Simulation summary

When ZnSb2O6 (zinc antimonate) in #162 is calculated with r2SCAN meta-GGA, the volume is 11.6 Å³ per atom. In experiments on ZnSb2O6 (P42/mnm), the volume is 11.19 Å³/atom (diffraction).